Computed values

Q: What does DFT-HSE06 give for trigonal CdHgSSe in P3m1, trigonal?
A: The calculated bandgap energy is 0.73 eV.

Task: estimate the DFT (LDA) result for orthorhombic CsPbBr2I in Pmmm, orthorhombic.
Answer: calculated bandgap energy 2.22 eV

Task: estimate the HSE06@PBE result for a sheet of WMo3S8 (+1.5% uniaxial strain along a shortest lattice vector).
Answer: calculated bandgap energy 2.09 eV

Q: What does PBE0@PBE give for orthorhombic Ga2AlP3 in C222, orthorhombic ((010) plane strained biaxially by -3%)?
A: The calculated bandgap energy is 2.63 eV.

Task: estimate the DFT-HSE06 result for trigonal WMoSe2Te2 in P3m1, trigonal ((0001) plane strained biaxially by -1%) (remark: doubtful: the k-points may have missed a band edge, or a crossing of bands).
Answer: calculated bandgap energy 1.05 eV

Task: estimate the PBE+D3(BJ) result for rhombohedral InAl4P2As3 in R3m, rhombohedral ([0001] axis strained uniaxially by -1%).
Answer: calculated bandgap energy 0.86 eV

Task: estimate the HSE06+D3(BJ)-ATM result for cubic SrCl2.
Answer: calculated bandgap energy 6.75 eV
Measurements on it find a band gap of 7.5 eV.

Q: What does DFT-HSE06 give for orthorhombic TiSi2O6 in C222, orthorhombic (under 3 GPa)?
A: The calculated bandgap energy is 6.13 eV.

Task: estimate the PBE+SOC result for orthorhombic GeTeO4 in Cmmm, orthorhombic.
Answer: calculated bandgap energy 0.47 eV

Task: estimate the DFT-HSE06 result for wurtzite InP in P63mc.
Answer: calculated bandgap energy 1.28 eV
In the lab, InP (P63mc) shows a band gap of 1.42 eV (nanostructure, 300 K, photoluminescence).

Task: estimate the DFT-HSE06 result for MgSO in R3m (+0.8% biaxial strain in the (0001) plane).
Answer: calculated bandgap energy 0.68 eV

Task: estimate the SCAN result for orthorhombic In3NPAs in Imm2, orthorhombic (applied [010]–[001] shear of +6.75%) (remark: doubtful: so small a gap may close between the k-points).
Answer: calculated bandgap energy 0.02 eV

Task: estimate the DFT-PBE result for cubic ZnS ([110] axis strained uniaxially by -0.8%).
Answer: calculated bandgap energy 1.98 eV
As measured, unstrained ZnS (zincblende, F-43m) has a band gap of 3.54 eV (300 K, direct).

Task: estimate the DFT-r2SCAN result for Mn3Co3Sn2 in Amm2 (-3% biaxial strain in the (001) plane).
Answer: calculated bandgap energy 0.00 eV

Q: What does DFT (LDA) give for trigonal W2STe3 in P-3m1, trigonal (remark: doubtful: the gap is so narrow that the bands may be crossed or inverted)?
A: The calculated bandgap energy is 0.05 eV.

Task: estimate the DFT-PBE result for rhombohedral CdZnSi2O6 in R3, rhombohedral ([1-100] axis strained uniaxially by +3%).
Answer: calculated bandgap energy 3.00 eV

Task: estimate the PBE0@PBE result for monoclinic Sn2Ge2SeTe3 in Pm, monoclinic ((001) plane strained biaxially by +1%).
Answer: calculated bandgap energy 1.49 eV

Q: What does DFT-PBE give for rhombohedral Mg4Zn3O7 in R-3m, rhombohedral (R-3m ordering, 14% unlike pairs)?
A: The calculated bandgap energy is 1.82 eV.

Task: estimate the DFT-HSE06 result for tetragonal Sc3In2N5 in I4/mmm, tetragonal ((001) plane strained biaxially by +0.5%).
Answer: calculated bandgap energy 1.40 eV

Q: What does DFT-PBEsol give for hexagonal LaF3 in P63/m, hexagonal?
A: The calculated bandgap energy is 6.54 eV.
Measurements on LaF3 (P-3c1) find a band gap of 11.2 eV (at an unstated temperature).

Task: estimate the LAK result for orthorhombic RbLaZnO3 in Imm2, orthorhombic (under 2 GPa).
Answer: calculated bandgap energy 1.80 eV

Q: What does DFT-PBEsol give for rhombohedral LiBiO2 in R-3m, rhombohedral?
A: The calculated bandgap energy is 1.10 eV.

Task: estimate the DFT-PBEsol result for orthorhombic SrCa3Zn2N4 in Amm2, orthorhombic ((001) plane strained biaxially by +1.5%).
Answer: calculated bandgap energy 0.78 eV

Task: estimate the GW (G₀W₀@PBE) result for cubic KTaO3 ((001) plane strained biaxially by +1%).
Answer: calculated bandgap energy 3.07 eV
Experimentally, KTaO3 (Pm-3m) has a band gap of 3.6 eV (n-type).

Q: What does DFT (LDA) give for triclinic SiGe in P1, triclinic (under 5 GPa)?
A: The calculated bandgap energy is 0.00 eV.
Experiment gives Si0.5Ge0.5 (alloy, amorphous) an optical gap of 1.45 eV (film, hydrogenated a-Si,Ge:H, about 50 at.% Ge, glow discharge, Tauc plot).

Task: estimate the GLLB-SC result for rock-salt PbTe in Fm-3m (-1% uniaxial strain along [001]).
Answer: calculated bandgap energy 1.53 eV
Measurements on unstrained PbTe (Fm-3m) find a band gap of 0.3 eV (298 K).

Task: estimate the HSE06@PBE result for olivine Mg2SiO4 (under 7.5 GPa).
Answer: calculated bandgap energy 7.09 eV
Experiment gives Mg2SiO4 (forsterite, olivine, Pnma) at ambient pressure a band gap of 8.8 eV (approximate).

Q: What does GLLB-SC give for a 2D sheet of CaSn3O4?
A: The calculated bandgap energy is 4.68 eV.

Q: What does DFT-PBEsol give for tetragonal Fe12Pt3Pd in I4/mmm, tetragonal ([001] axis strained uniaxially by +2%)?
A: The calculated bandgap energy is 0.00 eV.

Q: What does HSE06@PBE give for 2H-SnS2 in P-3m1, trigonal?
A: The calculated bandgap energy is 2.04 eV.
In the lab, it shows a band gap of 2.21 eV (CdI2 type, indirect, optical absorption).

Q: What does DFT-PBE give for orthorhombic SnGe3Si2N8 in Imm2, orthorhombic ((001) plane strained biaxially by -2%)?
A: The calculated bandgap energy is 2.34 eV.

Q: What does DFT-r2SCAN give for triclinic Mg2Zn2Si4P3N5 in P1, triclinic ([100] axis strained uniaxially by +1%)?
A: The calculated bandgap energy is 2.21 eV.